{"formula": "InGa3P3Sb", "sg": "R3m", "xc": "r2SCAN+SOC", "DOS near E_F (about ±0.2 eV) [states/eV per atom]": 0.109}
{"formula": "Ge4SSe3", "sg": "R-3m", "xc": "PBEsol", "lowest zone-center optical phonon frequency (negative if imaginary) [1/cm]": -81.54}
{"formula": "BaZnOSe", "sg": "P3m1", "xc": "PBEsol", "electron effective mass m* [m_0]": 0.18}
{"formula": "Pt3RhCu2Al6", "sg": "I4mm", "case": "biaxially strained by +1% in the (001) plane", "xc": "HSE06", "DOS near E_F (about ±0.4 eV) [states/eV per atom]": 0.277, "E(ε) − E(0) [meV atom⁻¹]": 1.741, "average in-plane stress (σ_xx + σ_yy)/2 (tensile > 0) [GPa]": 2.106}
{"formula": "Hf2N2Te", "sg": "Immm", "xc": "WC", "remark": "doubtful: it includes the strain energy of another functional's geometry", "formation enthalpy [eV per atom]": -1.46}
{"formula": "SnCu", "sg": "P6/mmm", "xc": "GAM", "volume [Å³/atom]": 20.5, "observed": "SnCu (P63/mmc): volume = 19.33 Å³/atom (diffraction)"}
{"formula": "Ca3Ag2Ge", "sg": "P4/mmm", "xc": "r2SCAN+SOC", "volume [Å³/atom]": 24.4}
{"formula": "Y3ScAl4Ge4", "sg": "Cm", "xc": "PBEsol", "B_0 [GPa]": 89}
{"formula": "Al5PBi2Sb2", "sg": "R3m", "xc": "PBEsol", "formation enthalpy [eV per atom]": -0.06}
{"formula": "TaNbNi2", "sg": "P4/mmm", "xc": "HSE12s", "theoretical electronic band gap [eV]": 0.00}
{"formula": "LuTaN2O", "sg": "Pmc2_1", "xc": "r2SCAN+rVV10", "formation enthalpy [eV per atom]": -2.20}
{"formula": "Ga2AlInAs3Sb", "sg": "Cm", "xc": "GW (G0W0@HSE06)", "theoretical electronic band gap [eV]": 1.17}
{"formula": "SnGeSSe", "sg": "R3m", "case": "at 1 gigapascals", "xc": "HSE06", "theoretical minimum direct band gap [eV]": 0.440}
{"formula": "shirokshinite (KNaMg2Si4O10F2)", "xc": "PBEsol", "lowest zone-center optical phonon frequency (negative if imaginary) [1/cm]": 59.41}
{"formula": "zinc-blende GaSb", "sg": "F-43m", "case": "at 4.5 GPa", "xc": "PBEsol", "volume [Å³/atom]": 26.5}
{"formula": "CaV2O6", "sg": "C2/m", "case": "biaxially strained by -3% in the (001) plane", "xc": "PBEsol", "remark": "doubtful: two programs disagree under PBEsol", "volume [Å³/atom]": 14.3}
{"formula": "LiLu2RuO6", "sg": "P21/c", "xc": "HISS", "net magnetization [μB per atom]": 0.30}
{"formula": "Mg2HfTiN4", "sg": "P2/m", "xc": "PET-OMAD-S (machine-learned potential)", "polycrystalline shear modulus in the Voigt-Reuss-Hill approximation [GPa]": 142.8, "Hill-averaged Young's modulus [GPa]": 345.2, "Voigt-Reuss-Hill Poisson ratio ν_VRH": 0.209, "longitudinal wave velocity of the polycrystalline aggregate [km/s]": 7.668, "v_t (polycrystal) [km/s]": 4.652, "Debye temperature derived from elastic moduli [K]": 700.8}
{"formula": "V2NbC2", "sg": "C2/c", "xc": "HSE06", "DOS near E_F (about ±0.2 eV) [states/eV per atom]": 0.368}
{"formula": "FeCu4S4", "sg": "I-42m", "case": "at 3 gigapascals", "xc": "PBEsol+DMFT", "largest long-lived d-shell local moment in the paramagnetic state [μB]": 2.753, "largest instantaneous d-shell magnetic moment [μB]": 2.968}
{"formula": "CsRbCa2Sb2", "sg": "P4mm", "xc": "BLYP", "polycrystalline shear modulus in the Voigt-Reuss-Hill approximation [GPa]": 8.29, "Hill-averaged Young's modulus [GPa]": 21.07, "elastic modulus C11 [GPa]": 34.11, "elastic modulus C12 [GPa]": 3.91, "elastic modulus C13 [GPa]": 10.14}
{"formula": "Ga5PAsSb3", "sg": "R3m", "case": "same cell size and shape as Al5PAsSb3", "xc": "PBEsol", "lowest zone-center optical phonon frequency (negative if imaginary) [1/cm]": 34.93}
{"formula": "RbKSe", "sg": "Pnma", "xc": "r2SCAN+D3(BJ)-ATM", "volume [Å³/atom]": 35.3}
{"formula": "BaMg2O3", "sg": "Immm", "case": "at 8 gigapascals", "xc": "r²SCAN", "lowest zone-center optical phonon frequency (negative if imaginary) [1/cm]": 130.3, "mean clamped-ion dielectric constant": 3.558, "mean long-wavelength refractive index": 1.886}
{"formula": "Pb5SSe3Te", "sg": "R3m", "xc": "SevenNet-l3i5 (machine-learned potential)", "polycrystalline shear modulus in the Voigt-Reuss-Hill approximation [GPa]": 21.49, "Hill-averaged Young's modulus [GPa]": 55.55, "elastic modulus C11 [GPa]": 71.55, "elastic modulus C12 [GPa]": 26.88, "elastic modulus C13 [GPa]": 35.68, "elastic modulus C33 [GPa]": 62.56}
{"formula": "HfTi5Mo2Ga4", "sg": "C2/m", "case": "biaxially strained by +2.4% in the (001) plane", "xc": "r2SCAN+SOC", "volume [Å³/atom]": 16.6}
{"formula": "cubic CdS", "sg": "F-43m", "xc": "AFQMC", "B_0 [GPa]": 62, "observed": "CdS (P63mc): bulk modulus = 62 GPa"}
{"formula": "Ga2Al2BN5", "sg": "Imm2", "xc": "HSE06+BSE", "lowest direct exciton binding energy [eV]": 0.394, "refractive index at 589 nm including excitonic effects": 2.252}
{"formula": "InAlSe2", "sg": "C2/c", "xc": "PET-MAD-S 1.6 (machine-learned potential)", "polycrystalline shear modulus in the Voigt-Reuss-Hill approximation [GPa]": 8.56, "Hill-averaged Young's modulus [GPa]": 22.61, "Voigt-Reuss-Hill Poisson ratio ν_VRH": 0.321, "longitudinal wave velocity of the polycrystalline aggregate [km/s]": 2.661, "v_t (polycrystal) [km/s]": 1.367, "Debye temperature derived from elastic moduli [K]": 151.6}
{"formula": "Ga2Al2BAs5", "sg": "R3m", "xc": "r2SCAN50", "theoretical minimum direct band gap [eV]": 3.082}
{"formula": "KAuP2", "sg": "Cm", "xc": "HSE06", "theoretical electronic band gap [eV]": 0.79}
{"formula": "chalcopyrite CuBSe2", "sg": "I-42d", "case": "[001] axis strained uniaxially by -4.5%", "xc": "PET-OMAD-S+D3(BJ) (machine-learned potential)", "E(ε) − E(0) [meV atom⁻¹]": 7.913, "σ (uniaxial, tension positive) [GPa]": -3.371}